[rev-vdW-DF2] Ge2Ga2O5 [P-3m1]: electron effective mass = 0.97 m_e
[r2SCAN] TaNbRu2 [P4mm], +1.5% biaxial strain in the (110) plane: unit-cell parameter a = 3.050 Å, unit-cell parameter c = 27.70 Å, D_calc = 12.28 g/cm^3, average nearest-neighbor distance ⟨dNN⟩ = 2.679 Å, shortest bond length from Ru to its first coordination sphere = 2.613 Å, largest Ru–ligand distance in the first coordination shell = 3.348 Å
[PBE+SOC] trigonal Zr2Si4C3Ge3 [P3m1, #156]: DOS within ~0.4 eV of EF = 0.135 states/eV per atom
[HSE06@PBE] trigonal Zn2SSe [P3m1, #156]: calculated VBM–CBM gap = 2.48 eV
[PBE] Sn2GeC [Pmm2]: ΔHf = 0.61 eV/atom
[PET-OMat-S (machine-learned potential)] trigonal NbMo2 [P-3m1, #164]: bulk modulus K = 226 GPa
[SevenNet-0 (machine-learned potential)] carbon (C), isolated sheet: softest optical mode frequency at q = 0 (negative if unstable) = 848.1 cm^-1
[revPBE+D3(BJ)] hcp silver [P6_3/mmc, #194], -3% equibiaxial strain in (0001): softest optical mode frequency at q = 0 (negative if unstable) = 68.83 cm^-1
[SCAN] monoclinic SnCSi2O8 [C2, #5], -2.25% (001) biaxial strain, out-of-plane dimension fixed (remark: doubtful: it includes the strain energy of another functional's geometry): E_strain = -4.575 meV atom⁻¹
[PBE] orthorhombic PtCu2Al3 [Fmm2, #42]: volume = 14.5 A^3/atom
[PET-OMat-S+D3(BJ) (machine-learned potential)] rhombohedral In6WO12 [R-3, #148], +4.5% equibiaxial strain in (0001): E_strain = 33.30 meV atom⁻¹, mean in-plane stress σ∥ (positive = tensile) = 8.571 GPa
[r2SCAN] Cs2MnF6 [Fm-3m]: volume = 19.8 A^3/atom
[r2SCAN] tetragonal Fe2Co3Pt3 [P4mm, #99], +1% strain applied along the [100] axis: net magnetic moment μ = 1.57 μB per atom
[PBEsol] diamond cubic silicon [Fd-3m, #227]: bulk modulus K = 94 GPa [experiment: bulk modulus = 97.8 GPa (single crystal, 293 K, from single-crystal elastic constants)]
[CHGNet 0.3.0 (machine-learned potential)] 2H delafossite silver aluminate, +0.5% equibiaxial strain in (0001): volume = 11.5 A^3/atom [experiment: unstrained AgAlO2 (P63/mmc): volume = 11.09 Å³/atom (diffraction)]
[PET-OMat-S (machine-learned potential)] tetragonal lead titanate, -2% equibiaxial strain in (001): volume = 14.0 A^3/atom [experiment: unstrained PbTiO3 (P4mm): volume = 12.68 Å³/atom (298 K, diffraction)]